Computed values

GaPS₂Se₂ (space group C2) by PET-OMAD-S+D3(BJ) (machine-learned potential) (remark: doubtful: it relaxed to a cell whose proportions differ from the given one's by over 8%; without LO-TO splitting) → highest optical phonon frequency at Γ 525 1/cm
Cd₂Zn₂TeS₃ (space group Cm) by HSE06 → me* 0.16 m₀
ZnTe (space group P42/mnm) by Stillinger-Weber (force field) (remark: without LO-TO splitting) → highest optical phonon frequency at Γ 309 1/cm; vs expt.: ZnTe (zinc blende, F-43m): highest zone-centre phonon 177 cm⁻¹ (single crystal, 300 K, off-resonance Raman)
MgTe (space group F-43m), +0.8% biaxial strain in the (001) plane by DSH → computed band gap Eg 3.7 eV; vs expt.: unstrained MgTe (zincblende, F-43m): band gap 3.4 eV (direct, low temperature)
Cd₃Zn₂STe₄ (space group Cm), -3.6% isotropic strain within the (010) plane by PET-MAD-S 1.6 (machine-learned potential) → cell volume per atom 29 Å³ per atom
Sr₂Y₂AgAuSe₂Te₄ (space group Amm2) by WC (remark: doubtful: it includes the strain energy of another functional's geometry) → E_form -1.3 eV per atom
MgZnO2 (space group R3m), +1% biaxial strain in the (0001) plane by HSE06@PBE → computed minimum direct energy gap 3.426 eV; vs expt.: MgZnO2 (alloy, P63mc): band gap 4.5 eV (film)
Cs₂YLuS₄ (cesium yttrium lutetium sulfide) (space group P3̄m1) by PET-MAD-S 1.6+D3(BJ) (machine-learned potential) → min. optical phonon freq. at Γ (imag. as negative) 41.09 1/cm
Pt₂Ni₂CuRu₃ intermetallic (space group Fmmm) by PBEsol → cell volume per atom 13 Å³ per atom
Ba₂SrB₂O₆ (space group R3̄m) by LDA → bulk modulus B0 91 GPa
Y2ScMg (space group P4mm) by PET-OMat-S (machine-learned potential) → modulus of rigidity (Hill average) 19.35 GPa, E_Hill 49.86 GPa, C11 60.23 GPa, C12 24.38 GPa, C13 34.98 GPa, C33 44.34 GPa
V3S2 (space group I4/mmm) by optB86b-vdW → N(E) within ~0.2 eV of EF 0.698 states/eV per atom
CaHgF₄ (calcium mercury fluoride) (space group P4/mmm), (1+1) SL by r2SCAN → computed band gap Eg 3.0 eV
Bi₃O₄I (space group P4/mmm) by PBEsol → me* 0.21 m₀
CsCdClBr2 (space group P21/m) by PBEsol → Debye temperature (elastic) 132.9 K
Mg2HfIn (space group P4/mmm) by PBEsol → cell volume per atom 21 Å³ per atom